Crystal, Symmetry, System, Method, Remark, Result, measured
PbSn2Te3 (lead tin telluride), P-3m1, -, vdW-DF2, -, calculated lowest direct band-gap energy E_dir 0.684 eV, -
C6Cl4O2, P21/c, -, GW (G0W0 from r²SCAN), -, calculated lowest direct band-gap energy E_dir 4.244 eV, -
B-type Sc2O3, C2/m, at 6 gigapascals, HSE12s, -, calculated lowest direct band-gap energy E_dir 6.025 eV, "Sc2O3 (bixbyite, Ia-3) at ambient pressure: band gap = 6.3 eV"
In4Ga2Se5S, P3m1, +2.4% uniaxial strain along [1-100], HSE06+D3, -, calculated lowest direct band-gap energy E_dir 1.161 eV; directionally averaged hole effective mass (harmonic mean) 0.310 m0; strain energy per atom 2.649 meV atom⁻¹; applied uniaxial stress (σ > 0 for tension) 1.498 GPa, -
C18H10O2, P21/c, -, HSE06+D3(BJ), -, calculated lowest direct band-gap energy E_dir 3.587 eV, -
Ca2SnO4 (calcium tin oxide), Pbam, biaxially strained by +1.5% in the (001) plane, PBEsol, -, calculated lowest direct band-gap energy E_dir 2.855 eV, unstrained Ca2SnO4 (Pbam): band gap = 5.05 eV
Ir2As3N, P21, -, r²SCAN+rVV10, -, calculated lowest direct band-gap energy E_dir 0.484 eV, -
C10Cl8, P21/c, -, HSE06+D3, -, calculated lowest direct band-gap energy E_dir 3.080 eV, -
Na2BePbP2 (sodium beryllium lead phosphide), P3m1, "-3% biaxial strain in (0001), no Poisson relaxation", B1WC, -, "calculated lowest direct band-gap energy E_dir 1.165 eV; strain energy per atom 19.57 meV atom⁻¹; average in-plane normal stress (+ tensile, − compressive) -4.981 GPa", -
X2-Y2SiO5, -, biaxially strained by +1.5% in the (010) plane, CAM-B3LYP, -, calculated lowest direct band-gap energy E_dir 9.589 eV, unstrained Y2SiO5 (C2/c): optical gap = 6.69 eV (8 K)
CuAl3In2Se8 (copper aluminum indium selenide), P-4, -, HLE16, -, calculated lowest direct band-gap energy E_dir 1.428 eV, -
GeCl3, R-3, at 1 gigapascals, PBEsol0, -, calculated lowest direct band-gap energy E_dir 5.613 eV; median optical excitation energy 10.88 eV, -
hafnon (HfSiO4), -, uniaxial [110] strain of +0.75%, SCAN, -, calculated lowest direct band-gap energy E_dir 6.279 eV, -
chalcopyrite ZnGeAs2, I-42d, at 0.5 gigapascals, r²SCAN0, -, calculated lowest direct band-gap energy E_dir 1.820 eV, "ZnGeAs2 (chalcopyrite, I-42d) at ambient pressure: band gap = 1.16 eV"
MgZn3SeTe3, Amm2, -, r2SCAN, -, calculated lowest direct band-gap energy E_dir 1.169 eV, -
MgSiO3, P21/c, "+3% biaxial strain in (100), no Poisson relaxation", optB86b-vdW, -, calculated lowest direct band-gap energy E_dir 4.799 eV, "unstrained MgSiO3 (enstatite, Pbca): band gap = 8.8 eV (300 K, normal-incidence specular reflectance)"
alpha-Zn3P2, P42/nmc, -2.4% uniaxial strain along [001], PBEsol, -, calculated lowest direct band-gap energy E_dir 0.190 eV, unstrained Zn3P2 (P42/nmc): band gap = 1.5 eV
CH4N2O, P21212, at 2 gigapascals, RS-DDH, -, calculated lowest direct band-gap energy E_dir 8.955 eV, -
LaLuO3 (lanthanum lutetium oxide), P3m1, uniaxial [11-20] strain of +1.5%, r2SCAN, -, calculated lowest direct band-gap energy E_dir 4.832 eV, "LaLuO3 (Pnma): optical gap = 5.6 eV (at an unstated temperature, on a single crystal)"
C18H10Cl2O2S2, P-1, -1.2% uniaxial strain along [100], r²SCAN+D3(BJ), -, calculated lowest direct band-gap energy E_dir 1.409 eV, "unstrained C18H10Cl2O2S2 (P-1): optical gap = 2.08 eV (295 K, optical spectroscopy)"
In2Ga2PSb3, P3m1, -2.4% biaxial strain in the (0001) plane, r²SCANh, doubtful, calculated lowest direct band-gap energy E_dir 0.222 eV, -
InAsS, C2/m, -, r²SCAN+D3(BJ), -, calculated lowest direct band-gap energy E_dir 1.687 eV, -
1T-TiS2, P-3m1, uniaxial [0001] strain of -1%, sX-LDA, -, calculated lowest direct band-gap energy E_dir 1.095 eV, -
Ru2SiGe, P21, cell parameters taken from Fe2SiGe, GW (G0W0 from r²SCAN), doubtful, calculated lowest direct band-gap energy E_dir 0.257 eV, "unstrained RuSi0.5Ge0.5 (alloy, P213): band gap = 0.2 eV (electrical transport)"